With PBE, we obtain for EuRhO3 (Pnma) a volume of 12.2 Å3/atom. In the lab, EuRhO3 (Pnma) shows a volume of 11.71 Å³/atom (294 K, diffraction).